Simulation summary

Calculations on IrPt2Pd [P4/mmm] (on the lattice of CoPt2Pd) with r²SCAN+rVV10 yield a calculated VBM–CBM gap of 0.0 eV.
Calculations on Sn2SiGeSe6 [P2_1, no. 4] with evGW0@PBEsol yield a calculated VBM–CBM gap of 1.7 eV.
Measurements on unstrained LaGaO3 (orthorhombic perovskite, Pnma) find a band gap of 4.4 eV. With optB86b-vdW, we obtain for orthorhombic LaGaO3 [Pnma] (+1.5% biaxial strain in the (001) plane) a calculated VBM–CBM gap of 3.5 eV.
With HSE12, we obtain for CdHgSTe [Cm, no. 8] (shear strain of +3.6% between the [010] and [001] directions) a calculated VBM–CBM gap of 0.9 eV.
Calculations on BaCa2Br6 [P-31m, no. 162] with HISS yield a calculated VBM–CBM gap of 6.5 eV.
With r2SCAN meta-GGA, we obtain for LaCuBN [P4/nmm, no. 129] a calculated VBM–CBM gap of 0.0 eV.
With evGW@r²SCAN, we obtain for RbInAsH [P3m1, no. 156] a calculated VBM–CBM gap of 1.8 eV.
Calculations on Sn2Sb2Te5 [Cm, no. 8] with HSE06 hybrid DFT yield a calculated VBM–CBM gap of 0.0 eV.
Calculations on NiCu2Al [F-43m, no. 216] with HSE12s yield a calculated VBM–CBM gap of 0.0 eV.
Calculations on Hg3SSe2 [Cmc2_1, no. 36] with HISS yield a calculated VBM–CBM gap of 0.5 eV.
Measurements on VB2 (P6/mmm) find a band gap of 0 eV (a metal, no gap). Calculations on AlB2-type VB2 [P6/mmm] with OFR2 yield a calculated VBM–CBM gap of 0.0 eV.
Calculations on aluminum monotelluride (AlTe) [R-3m, no. 166] (biaxial ε_∥ = +1.5%, (0001) plane) with GW (G0W0 from PBEsol) yield a calculated VBM–CBM gap of 1.6 eV.
With DFT (PBEsol), we obtain for ScY2LuO6 [P3m1, no. 156] a calculated VBM–CBM gap of 3.7 eV.
Calculations on Sr4GeSeI2 [P2/m, no. 10] (fixed Sr4GeTeI2 cell) with r²SCAN+rVV10 yield a calculated VBM–CBM gap of 0.5 eV.
Calculations on GaAl3N3P [Amm2] with HSE06 hybrid DFT yield a calculated VBM–CBM gap of 0.4 eV.
Calculations on RuAu3 [Pm-3m] with HISS+SOC yield a calculated VBM–CBM gap of 0.0 eV.
With OFR2, we obtain for ordered GeS0.5Te0.5 [R3m, no. 160] (pressurized to 4 GPa) a calculated VBM–CBM gap of 0.3 eV.
In experiments on WS2 (P63/mmc), the band gap is 1.4 eV (layered van der Waals crystal, 300 K, ionic liquid-gated ambipolar transistor transfer curves). With DD-PBE0, we obtain for 2H-tungsten disulfide [P6_3/mmc, no. 194] a calculated VBM–CBM gap of 1.6 eV.
Measurements on unstrained YVO4 (I41/amd) find a band gap of 3.8 eV. Calculations on zircon-type yttrium orthovanadate (shear strain of +3% between the [001] and [100] directions) with HSE06 hybrid DFT yield a calculated VBM–CBM gap of 4.6 eV.
Measurements on CuAl0.5Ga0.5O2 (alloy, R-3m) find a band gap of 2.84 eV (optical absorption). With vdW-DF-cx, we obtain for Cu2GaAlO4 [P-6m2, no. 187] a calculated VBM–CBM gap of 1.3 eV.
As measured, unstrained AlP (phase not stated) has a band gap of 2.45 eV (approximate). Calculations on wurtzite aluminum phosphide (biaxial ε_∥ = -1%, (0001) plane) with DFT (PBEsol) yield a calculated VBM–CBM gap of 1.8 eV.
With HISS, we obtain for RhPd [I41/amd] a calculated VBM–CBM gap of 0.0 eV.
With MS0, we obtain for SrNi2Si2 [I4/mmm, no. 139] (biaxial ε_∥ = -1.2%, (001) plane) a calculated VBM–CBM gap of 0.0 eV.
Calculations on In3Al2P2Sb3 [R3m] (+1.5% biaxial strain in the (0001) plane) with GAM yield a calculated VBM–CBM gap of 0.0 eV.